compound; space group; system; functional; calculated E_gap [eV]; experiment
orthorhombic ScPtP; Pnma, no. 62; -; DFT-HSE06; 0.0; -
orthorhombic MgPdBr6; Pnn2, no. 34; -; DFT-HSE06; 1.7; -
monoclinic Ag2WTcO6; P21/c, no. 14; -; r2SCAN+U; 0.2; -
Hf3N4; Fd-3m; -; DFT-HSE06; 1.9; Hf3N4 (I-43d): band gap = 2.05 eV (soft X-ray absorption and emission spectroscopy)
orthorhombic ordered Ba0.5Sr0.5HfO3; Pmc21, no. 26; -; DFT-HSE06; 5.4; -
orthorhombic BaCa2Au2As2; Immm, no. 71; spin-restricted; DFT-PBE; 0.0; -
tetragonal Na2SnF6; P42/mnm, no. 136; -; DFT-HSE06; 7.7; -
tetragonal La2Pt2O5; P42/m, no. 84; -; DFT-HSE06; 3.3; -
cubic PtAs2; Pa-3, no. 205; -; DFT-HSE06; 0.7; band gap = 0.55 eV
orthorhombic Ag2SiSe3; Cmc21, no. 36; -; DFT-PBE; 0.4; -
K3TaSe5; P63/m; -; DFT-HSE06; 0.0; -
cubic AcPdSb; F-43m, no. 216; -; DFT-HSE06; 0.6; -
monoclinic Ag3V2F14; C2/m, no. 12; -; r2SCAN+U; 0.4; -
cubic Na3Sb; Fm-3m, no. 225; -; DFT-r2SCAN; 1.1; Na3Sb (hexagonal, P63/mmc): band gap = 1.1 eV (n-type photocathode)
Li3BeZn2As3; P3m1; -; DFT-HSE06; 1.6; -
tetragonal BaHfN2; P4/nmm, no. 129; -; DD-r2SCANH with spin-orbit coupling; 2.5; band gap = 2.17 eV (polycrystal, optical absorption edge)